Simulation summary

rhombohedral bismuth iron oxide by r²SCAN → elastic stiffness coefficient c33 152 GPa, elastic stiffness coefficient c44 32.7 GPa, elastic stiffness coefficient c66 51.1 GPa; vs observed: C44 = 40 GPa (by acoustic pump-probe spectroscopy, on a single crystal)
brucite MDH by PBE+D3 (remark: the highest polar mode's) → zone-centre transverse optical phonon frequency 3722 cm^-1
KPb2Cl5 (potassium lead chloride) [P21/c] by LAK → polycrystalline shear modulus G 11.9 GPa, effective isotropic Young modulus Y 31.0 GPa, isotropic Poisson's ratio 0.305, elastic stiffness coefficient c11 44.6 GPa, elastic stiffness coefficient c12 19.8 GPa, elastic stiffness coefficient c13 21.8 GPa; vs observed: shear modulus = 14.3 GPa (G66, approximate), Young's modulus = 29.9 GPa (E1, approximate)
NaI [Fm-3m] by PBE0 → ΔHf -1.4 eV/atom; vs observed: formation enthalpy = -69.28 kcal/mol (291 K)
Ca12Al14O33 (dodecacalcium hepta-aluminate) [I-4] by PBE → V/N 15 Å^3/atom
α-lithium iridate [C2/m] by r²SCAN → energy required to separate the solid into free neutral atoms 4.67 eV/atom
C15 Ir2Lu by r²SCAN → a 7.463 Å; vs observed: a = 7.46 Å (diffraction)
alpha-tungsten silicide by vdW-DF3-opt2 → elastic stiffness coefficient c33 534 GPa, elastic stiffness coefficient c44 200 GPa, elastic stiffness coefficient c66 204 GPa; vs observed: C33 = 552.3 GPa, C44 = 211.6 GPa, C66 = 217.5 GPa
Nd2Te3 [Pnma] by BLYP → V/N 35 Å^3/atom; vs observed: volume = 31.72 Å³/atom (153 K, diffraction)
Tl2Cu2SnS4 [Ibam] by PBE+D3 (remark: D3 may have made this false) → V/N 24 Å^3/atom; vs observed: volume = 22.58 Å³/atom (175 K, diffraction)
NiTa2O6 (nickel tantalate) [P42/mnm] by B3LYP → ΔHf -2.8 eV/atom
pyrite-type NiSe2 [Pa-3] by PBE+D3 (remark: D3 may have made this false) → local spin moment on Ni 0.00 μ_B
stannite copper zinc tin selenide by PBE0 → computed smallest direct gap 1.32 eV; vs observed: Cu2ZnSnSe4 (kesterite, I-4): band gap = 1.0 eV (approximate value)
anti-NiAs-type chromium(I) hydride by RPBE → V/N 7 Å^3/atom
Cs2Hg6S7 [P42nm], on the r2SCAN+rVV10 structure by r2SCAN+rVV10 with independent particles and HSE06's gap, where absorption reaches 1 per μm → computed optical bandgap 1.58 eV; vs observed: band gap = 1.63 eV (single crystal, direct, undoped)
Ba4B11O20F [Cmc21], on the r2SCAN structure by HSE06 → computed bandgap energy 6.7 eV
fct iron platinum by PBE → V/N 14 Å^3/atom; vs observed: volume = 13.80 Å³/atom (diffraction)
LaPt [Cmcm] by RPBE → V/N 26 Å^3/atom
bcc elemental iron by BEEF-vdW → local spin moment on Fe 2.39 μ_B; vs observed: ordered moment = 2.175 μB (α, for Fe, 300 K, spin moment)
K2Hg(CN)4 [Fd-3m] by SCAN → polycrystalline shear modulus G 2.85 GPa, effective isotropic Young modulus Y 8.13 GPa, isotropic Poisson's ratio 0.425, elastic stiffness coefficient c11 22.7 GPa, elastic stiffness coefficient c12 15.7 GPa, elastic stiffness coefficient c13 15.7 GPa
sigma-phase AlTa2 by optB86b-vdW → ΔHf -0.2 eV/atom; vs observed: formation enthalpy = -34.2 kJ/mol (298 K, Knudsen effusion mass spectrometry)
marcasite-type As2Os by PBEsol → V/N 17 Å^3/atom; vs observed: volume = 16.66 Å³/atom (298 K, diffraction)
Ni3Ti-type HfPd3 by rVV10 → a 5.705 Å, lattice constant c 9.364 Å; vs observed: a = 5.593, c = 9.193 Å (D0_24)
Ag2Cs2S4Ti [P42/mcm] by optB88-vdW → ΔHf -1.1 eV/atom
CeB6 [Pm-3m] by rVV10 → compression modulus 175 GPa; vs observed: bulk modulus = 168 GPa (simple cubic hexaboride, 300 K, ultrasound)
LaCuOSe (lanthanum copper oxyselenide) [P4/nmm] by B3LYP → ΔHf -2.3 eV/atom
2H-molybdenum(IV) selenide by r2SCAN+rVV10 → compression modulus 50 GPa; vs observed: bulk modulus = 45.7 GPa
Na6OS8Si3 [P21/c] by rVV10 → ΔHf -1.2 eV/atom
AgHf [P4/nmm] by revPBE+D3 → V/N 19 Å^3/atom
epsilon-Cu3Sn [Cmcm] by rVV10 → V/N 15 Å^3/atom; vs observed: volume = 14.27 Å³/atom (293 K, diffraction)
rock-salt stannous telluride by BEEF-vdW → computed bandgap energy 0.2 eV; vs observed: band gap = 0.18 eV (rock salt)
MgCu2-type Fe2Zr by vdW-DF3-opt2 → ΔHf -0.3 eV/atom; vs observed: formation enthalpy = -75 kJ/mol